DFT results

3R-TaSe₂, under an applied pressure of 6 GPa by LDA -> near-Fermi-level density of states (DOS, window half-width ≈ 0.2 eV) 0.749 states/eV per atom, mean magnitude of the group velocity on the Fermi surface 3.050 10⁵ m/s
Cs2ZnClI3 [Immm] by HSE06 -> calculated Eg (direct) 2.978 eV, directionally averaged hole effective mass (harmonic mean) 3.993 m₀
HgAs2 [Pna21], on the lattice of ZnAs2 by r2SCAN -> electron effective mass 0.13 m₀
Cd2Zn8Se3STe6 [Pm] by PBEsol -> volume per atom 26.5 Å³ per atom
Co9AgSn2 [P-3m1] by MACE-MPA-0 (machine-learned potential) -> elastic stiffness coefficient c44 28.96 GPa, Poisson's ratio (Hill) 0.418, aggregate compressional wave velocity VP 4.765 km s⁻¹, transverse acoustic velocity vT in polycrystalline form 1.785 km s⁻¹, elastic Debye temperature θD 257.0 K
HgTe [F-43m], -1% biaxial strain in the (110) plane by r2SCAN -> calculated VBM–CBM gap 0.00 eV; vs lab value: unstrained HgTe (F-43m): band gap 0 eV (a semimetal, at an unstated temperature)
wurtzite InP [P6₃mc, #186] by PBEsol (remark: without LO-TO splitting) -> maximum zone-center phonon frequency (no LO-TO splitting) 326 cm⁻¹; vs lab value: InP (zinc blende, F-43m): highest zone-centre phonon 305 cm⁻¹ (single crystal, 300 K, Raman scattering)
WAl₂ [I4/mmm, #139] by SCAN -> calculated VBM–CBM gap 0.00 eV
VWRu₂Ni₄Si₁₀ [C2, #5] by r2SCAN -> volume per atom 14.0 Å³ per atom
LiPd₂Zn [Fm-3m, #225] by HSE06 -> near-Fermi-level density of states (DOS, window half-width ≈ 0.2 eV) 0.142 states/eV per atom
Mn₂NiIn₃ [P4/mmm, #123] by PBEsol -> near-Fermi-level density of states (DOS, window half-width ≈ 0.2 eV) 0.652 states/eV per atom, spin polarization P close to the Fermi level -15.04 %, largest atomic spin magnetic moment 3.036 μ_B
TiPdSi [Pnma] by optB88-vdW -> volume per atom 14.9 Å³ per atom
Ag₂CuInS₄ [I-42m, #121], (001) plane strained biaxially by +1.6%, remaining dimensions unchanged by r2SCAN -> mean nearest-neighbor separation 2.370 angstrom, minimum distance from Ag to its nearest neighbors 2.516 angstrom, maximum first-shell Ag–neighbour separation r_max 2.516 angstrom
Sn₃Bi₆Te₁₁Se [Cm, #8] by HSEsol -> calculated VBM–CBM gap 0.79 eV
Ni3Al [I4/mmm] by RPA@PBEsol (remark: doubtful: it includes the strain energy of another functional's geometry) -> formation energy per atom -0.34 eV per atom; vs lab value: Ni3Al (Pm-3m): formation enthalpy -153 kJ/mol (298 K, Knudsen effusion mass spectrometry)
Ca₂Hg₃Cu₂ [C2/m, #12] by AM05 (remark: doubtful: it includes the strain energy of another functional's geometry) -> formation energy per atom -0.41 eV per atom
CaLu₂O₄ [Fd-3m, #227] by MACE-MPA-0+D3(BJ) (machine-learned potential) -> lowest q = 0 optical phonon frequency ν_opt (minus sign if imaginary) 70.32 cm⁻¹
rhombohedral In₂O₃, applied [1-100]–[11-20] shear of +2.25% by BLYP (remark: doubtful) -> directionally averaged hole effective mass (harmonic mean) 1.636 m₀
CuInSbS₄ [Imma, #74] by r2SCAN -> unit-cell parameter a 7.406 angstrom, unit cell dimension b 7.503 angstrom, unit cell dimension c 10.73 angstrom, crystallographic density Dx 4.774 g/cm³, mean nearest-neighbor separation 2.399 angstrom
Cu4Ga2N [I41/amd] by PET-MAD-S 1.6 (machine-learned potential) (remark: doubtful: it relaxed to a cell whose proportions differ from the given one's by over 8%) -> lowest q = 0 optical phonon frequency ν_opt (minus sign if imaginary) 42.96 cm⁻¹
Ni₂PtAl₃ [P3m1, #156] by r2SCAN -> unit-cell parameter a 2.771 angstrom, unit cell dimension c 12.09 angstrom, crystallographic density Dx 8.124 g/cm³, mean nearest-neighbor separation 2.466 angstrom, minimum distance from Ni to its nearest neighbors 2.412 angstrom, maximum first-shell Ni–neighbour separation r_max 2.771 angstrom
InAl3BSb5 [R3m] by PBEsol -> reflectance at 589 nm 43.19 %, n(589 nm) 4.575, k (589 nm) 1.065, n(193 nm) 0.738, k (193 nm) 2.188
BaIn₄Sb₂ [C2/m, #12] by PBEsol -> minimum distance from Ba to its nearest neighbors 3.581 angstrom, maximum first-shell Ba–neighbour separation r_max 4.178 angstrom
W3Pt [Pm-3n], -1% biaxial strain in the (001) plane by EAM (force field) -> energy relative to the unstrained structure 6.130 meV/atom, half-trace of the in-plane stress tensor (compression negative) -5.991 GPa